First-principles data

ordered PbS0.75Se0.25 (Cmmm, orthorhombic) (+3% biaxial strain in the (001) plane) was studied in HSE06 hybrid DFT, where its computed band gap equals 0.77 eV.
Within r2SCAN+rVV10, tetragonal Nb4N3 is found to have a computed band gap of 0.00 eV. When Nb4N3 (tetragonal, I4/mmm) is measured, the band gap is 0 eV (a metal, no gap).
Within PBE+D3(BJ), TiSnNbS6 (P3m1, trigonal) (+2% uniaxial strain along [11-20], other dimensions held) is found to have a computed band gap of 0.00 eV.
ordered W0.5Mo0.5Se2 (P-6m2, hexagonal) was studied in GW (G0W0@PBE) (remark: doubtful), where its computed band gap equals 0.85 eV. Experimentally, W0.5Mo0.5Se2 (monolayer, P63/mmc) has an optical gap of 1.57 eV (monolayer, 300 K, photoluminescence).
Within rSCAN, alpha-AlF3 (R-3c) (on the lattice of GaF3) is found to have a computed band gap of 8.45 eV. Measurements on unstrained AlF3 (R-3c) find a band gap of 11.0 eV (approximate value).
Within mBJ, ordered Mg0.5Cd0.25Zn0.25O (P4/mmm, tetragonal) is found to have a computed band gap of 2.19 eV.
Within HSE06@PBE, ZrS2 (P-3m1) (-0.75% biaxial strain in the (0001) plane) is found to have a computed band gap of 1.53 eV. In experiments on unstrained ZrS2 (1T octahedral layered, P-3m1), the band gap is 1.68 eV.
MgGeN2 (P3m1, trigonal) (+3% biaxial strain in the (0001) plane) was studied in PBE+D3(BJ) (remark: doubtful: so small a gap may close between the k-points), where its computed band gap equals 0.02 eV. Measurements on MgGeN2 (Pna21) find a band gap of 4.28 eV (film, optical transmittance).
Within DFT-LDA, SrYCoO4 (Cmcm) (Amm2 order with 78% unlike pairs) is found to have a computed band gap of 0.00 eV.
Within r2SCAN meta-GGA, PbSnO3 (Pm-3m, cubic) (on the lattice of PbTiO3) is found to have a computed band gap of 3.51 eV. In experiments on unstrained PbSnO3 (Fd-3m), the band gap is 2.8 eV (powder, UV-vis diffuse reflectance).
NbPt3Se8 (P2/m) was studied in r2SCAN+rVV10, where its computed band gap equals 0.00 eV.
Ge2BiSb3Te8 (Pm, monoclinic) (-0.75% biaxial strain in the (001) plane) was studied in rev-vdW-DF2 (remark: doubtful: the k-points may have missed a band edge, or a crossing of bands), where its computed band gap equals 0.23 eV.
Within DFT (PBEsol), LaRu2Ge2 (I4/mmm, tetragonal) (on the lattice of LaMn2Ge2) is found to have a computed band gap of 0.00 eV.
Within GW (G0W0@PBE), ordered Sc0.5Ga0.5N (R-3m, rhombohedral) is found to have a computed band gap of 2.58 eV.
Within DFT (PBE), ordered Al0.75Ga0.25N (P3m1, trigonal) (+3% shear strain between [1-100] and [0001]) is found to have a computed band gap of 3.11 eV. Experiment gives Al0.75Ga0.25N (alloy, wurtzite, P63mc) a band gap of 5.25 eV (film, 300 K, deep-UV photoluminescence).
MoCSi (I4mm) (+1% biaxial strain in the (001) plane) was studied in rSCAN, where its computed band gap equals 0.00 eV.
Ca3SeTe2 (P-6m2, hexagonal) was studied in HSE06@PBE, where its computed band gap equals 2.38 eV.
TiMo (Cmmm, orthorhombic) (-1% biaxial strain in the (001) plane) was studied in AM05, where its computed band gap equals 0.00 eV.
Within DFT (PBEsol), CdZn2SeTe2 (Cm, monoclinic) is found to have a computed band gap of 0.70 eV.
Within optB86b-vdW, Sn (Ia-3) is found to have a computed band gap of 0.00 eV. Experiment gives Sn (α) a band gap of 0.0 eV (300 K, direct).
Within HSE06@PBE, Zr2SbAs3S12 (Pm) is found to have a computed band gap of 1.90 eV.
Zn3SSe2 (P3m1) was studied in GW (G0W0@PBE), where its computed band gap equals 2.39 eV.
Within HSE06@PBE, InGa2Al3N6 (Cm) is found to have a computed band gap of 3.12 eV.
Within r2SCAN meta-GGA, YInAlN3 (Imm2, orthorhombic) is found to have a computed band gap of 1.85 eV.
ordered As2S1.5Te1.5 (C2/m, monoclinic) (on the lattice of Sb4S3Te3) was studied in PBE+D3(BJ) (remark: doubtful: the gap is so narrow that the bands may be crossed or inverted), where its computed band gap equals 0.06 eV.
H2Mg2SiO5 (Imm2) (+1% biaxial strain in the (001) plane) was studied in HSE06@PBE, where its computed band gap equals 6.17 eV.
Within WC, TaNiGe2Si2 (C2) (at 5 GPa) is found to have a computed band gap of 0.00 eV.
NaNbO3 (R3m, rhombohedral) (-1.5% biaxial strain in the (0001) plane) was studied in GW (G0W0@PBE), where its computed band gap equals 3.83 eV. Experimentally, unstrained NaNbO3 (perovskite, Pbcm) has a band gap of 3.3 eV.
TiSF2 (P4/mmm, tetragonal) (on the lattice of HfSF2) was studied in HSE06 hybrid DFT, where its computed band gap equals 0.65 eV.
KGe3P3 (Pmc21, orthorhombic) was studied in HSE03, where its computed band gap equals 1.41 eV.
Within DFT-LDA, FeCoC2O6 (R-3, rhombohedral) is found to have a computed band gap of 0.00 eV.
Within SCAN, CdTe (+0.5% uniaxial strain along [001]) is found to have a computed band gap of 1.00 eV. As measured, unstrained CdTe (zinc blende, F-43m) has a band gap of 1.5 eV.